Sr5(BO3)3F (Pnma): calculated and measured properties

### Volume
| source | value | notes |
|---|---|---|
| expt. | 13.86 Å³/atom | diffraction |
| DFT (r2SCAN) | 13.87 Å³/atom | calculated |